Computed values

At the r2SCAN level, ZnSnPAs (space group I2_12_12_1) shows a calculated band gap of 0.75 eV.
At the LDA level, WCo2 (space group P-3m1) shows a lowest Γ-point phonon frequency excluding acoustic modes (imaginary reported as negative) of 62.75 1/cm.
At the LDA level, SrSnN2 (space group P4/nmm) (20 GPa) shows a calculated Eg (direct) of 0.755 eV.
According to LDA, ScGa2BP4 (space group Pm) (4 GPa) has a calculated Eg (direct) of 0.788 eV.
According to PBEsol, LaAuO2 (space group R-3m) (10 GPa) has a calculated Eg (direct) of 2.325 eV.
At the PET-OMat-S (machine-learned potential) level, CuAlAsCl (space group R3m) (-1.2% biaxial strain in the (0001) plane) shows a ΔE vs. the undeformed cell of 2.228 meV atom⁻¹ and an average in-plane stress (σxx + σyy)/2 (tensile > 0) of -1.364 GPa.
According to MACE-MPA-0+D3(BJ) (machine-learned potential), ordered Mg0.375Zn0.625Te (space group Pm) has a V/N of 30.2 Å³/atom.
At the PBEsol level, zinc-blende CdSe (space group F-43m) shows a V/N of 28.3 Å³/atom. Experimentally, CdSe (P63mc) has a volume of 28.05 Å³/atom (diffraction).
According to PBE, ScFe6Ge6 (space group P6/mmm) (spins ferromagnetic) has a formation energy of -0.28 eV atom⁻¹.
According to PBE+D3(BJ), Al3B3N4As2 (space group Amm2) has a V/N of 14.0 Å³/atom.
According to PET-MAD-S 1.6 (machine-learned potential), AgGaSeTe (space group P3m1) has an elastic constant C44 of 6.77 GPa, a Poisson's ratio (Voigt–Reuss–Hill average) of 0.386, a vL (polycrystal) of 3.260 km s⁻¹, a S-wave velocity of the polycrystalline material of 1.406 km s⁻¹ and a Debye temperature from elastic wave velocities of 155.2 K.
At the MACE-MPA-0 (machine-learned potential) level, MnCrAl2 (space group Fm-3m) shows a V/N of 13.7 Å³/atom.
At the HSE06@PBE level, chalcopyrite CdGeP2 shows a calculated band gap of 1.56 eV. As measured, it has a band gap of 1.72 eV (chalcopyrite, 300 K, direct, undoped).
According to HSE06, KLaTi2O6 (space group Fm-3m) has a calculated band gap of 3.27 eV.
According to PBE, NiAg (space group Cmmm) has an average electron speed at the Fermi level of 2.901 10⁵ m/s and a highest spin magnetic moment among all atomic sites of 0.416 Bohr magnetons.
At the r2SCAN level, A15 V3Ge (space group Pm-3n) (-1.5% biaxial strain in the (001) plane) shows a V/N of 13.1 Å³/atom. When unstrained V3Ge (Pm-3n) is measured, the volume is 13.61 Å³/atom (diffraction).
According to PBE, WRuIr2O8 (space group Pmmm) ((001) biaxial strain, ε = -3%) has an a of 3.032 angstrom, a b-axis length of 6.288 angstrom, a length of lattice vector c of 6.672 angstrom, a density of 10.41 g/cm3, a ⟨dNN⟩ of 1.942 angstrom and a shortest Ru–X distance (X in the first shell) of 1.898 angstrom.
At the r2SCAN level, Li2YTe2F (space group Cmmm) shows a calculated band gap of 0.77 eV.
According to PBE, Fe2CoPd (space group Cmmm) has a V/N of 12.7 Å³/atom.
According to WC, BaCaMn2O6 (space group P4/mmm) (remark: not the ground state; doubtful: it includes the strain energy of another functional's geometry) has a formation energy of -2.41 eV atom⁻¹.
At the PBE+D3(BJ) level, Sn2PtTe6 (space group P-3m1) (remark: doubtful) shows an electronic density of states near the Fermi level (within about 0.2 eV) of 0.498 states/eV per atom.
According to PBEsol, Hf5N5O2 (space group C2/m) (under uniaxial strain of -1.5% in the [010] direction) has a V/N of 11.2 Å³/atom.
According to EAM (force field), CoCuNi (space group P3m1) has a bulk modulus B0 of 155 GPa.
At the r2SCAN level, HfCrN2 (space group P-6m2) shows an average electron speed at the Fermi level of 1.662 10⁵ m/s.
According to PBE+D3(BJ), AgBiO2 (space group R-3m) ((0001) biaxial strain, ε = +0.5%) has a V/N of 19.0 Å³/atom.
According to MACE-MPA-0 (machine-learned potential), Cu2InScO4 (space group P-3m1) (remark: without LO-TO splitting) has an ω_max(Γ) of 679 1/cm.
According to PBE, Li2In3Sn2Pb (space group Pmmm) has a N(EF) of 0.446 states/eV per atom.
According to r2SCAN, Si3GeSn2 (space group Cm) has an electronic density of states near the Fermi level (within about 0.2 eV) of 0.053 states/eV per atom.
At the PET-OMat-S (machine-learned potential) level, W2MoO9 (space group Cmmm) ((001) biaxial strain, ε = +4.5%) shows a ΔE vs. the undeformed cell of 76.19 meV atom⁻¹ and an average in-plane stress (σxx + σyy)/2 (tensile > 0) of 15.98 GPa.
According to PBE0@PBE, Al2B3N5 (space group C2) (+3% biaxial strain in the (001) plane) has a calculated Eg (direct) of 5.868 eV.
At the PBE level, Mg4SnGeSi2N8 (space group P1) shows a harmonic average of the effective mass of holes over crystal directions of 1.818 m_e.
According to PET-OMAD-S (machine-learned potential), ordered Hf0.75Zr0.25O2 (space group P-4m2) ((001) biaxial strain, ε = +2.4%) has a V/N of 11.3 Å³/atom.